Simulation summary

* CaTiN2 (#59): r²SCAN lattice parameter a 3.634 Å, b lattice parameter 3.913 Å, lattice parameter c 7.549 Å, theoretical density 3.587 g/cc, nearest-neighbor distance averaged over all atoms 2.018 Å [experimental value: a = 3.613 Å (293 K, diffraction, on the paper's own axes)]
* sphalerite (ZnS), +1% uniaxial strain along [110]: r²SCAN energy relative to the unstrained structure 0.542 meV/atom, uniaxial tensile stress (negative in compression) 0.961 GPa
* ordered In0.25Al0.75As (#121): PET-OMat-S (machine-learned potential) average volume per atom 24.9 Å³/atom
* ordered Sn0.75Ge0.25S0.5Se1.5 (#156), -1.6% biaxial strain in the (0001) plane: rVV10 softest optical mode frequency at q = 0 (negative if unstable) 16.02 1/cm
* CPb3 (#156): PET-MAD-S 1.6 (machine-learned potential) heat of formation 0.77 eV atom⁻¹
* MgLaAl2 (P4/mmm): optPBE-vdW density of states within about 0.2 eV of the Fermi energy 0.452 states/eV per atom, isotropic shear modulus μ (Hill approximation) 38.36 GPa, Hill-averaged Young's modulus 91.99 GPa, C11 92.50 GPa, C12 18.25 GPa, C13 34.84 GPa
* La2Co4Ge3As (#38): HSE06 (remark: doubtful) average volume per atom 18.3 Å³/atom
* Cd3Zn2SSe4 (R3m): HSE06 calculated Eg^dir 1.649 eV, hole conductivity effective mass (directional harmonic mean) 0.371 m_0
* CsFeF6 (#166), on the lattice of CsOsF6: MACE-MPA-0 (machine-learned potential) (remark: without LO-TO splitting) highest optical phonon frequency at Γ 515 1/cm
* Zn3S2Te (#119), -1.5% uniaxial strain along [001]: r²SCAN energy relative to the unstrained structure 0.801 meV/atom, uniaxial tensile stress (negative in compression) -0.672 GPa
* ordered Sc3Ag2Al0.5In0.5 (#139): LDA (remark: doubtful: it includes the strain energy of another functional's geometry) heat of formation -0.36 eV atom⁻¹
* SnSi6C (#111), -1.2% biaxial strain in the (001) plane: r²SCAN out-of-plane strain normal to (001) 0.978 %
* TaNb4N5 (Amm2): GGA-PBEsol average volume per atom 10.7 Å³/atom
* HfTiCN (I41md): GGA-PBEsol C33 542.8 GPa, C44 177.7 GPa, Poisson's ratio from the Hill-averaged bulk and shear moduli 0.205, polycrystalline longitudinal sound velocity 7.383 km/s, polycrystalline transverse sound velocity 4.497 km/s, elastic Debye temperature θD 669.1 K [experimental value: HfTiCN (alloy, Fm-3m): Poisson's ratio 0.21 (sound velocity)]
* BaSrLaTaO6 (R3): GGA-PBEsol static relative permittivity 34.2
* Fe6Al3VSi2 (#65), -0.8% uniaxial strain along [001]: HISS density of states within about 0.4 eV of the Fermi energy 0.266 states/eV per atom, energy relative to the unstrained structure 0.900 meV/atom, uniaxial tensile stress (negative in compression) -3.495 GPa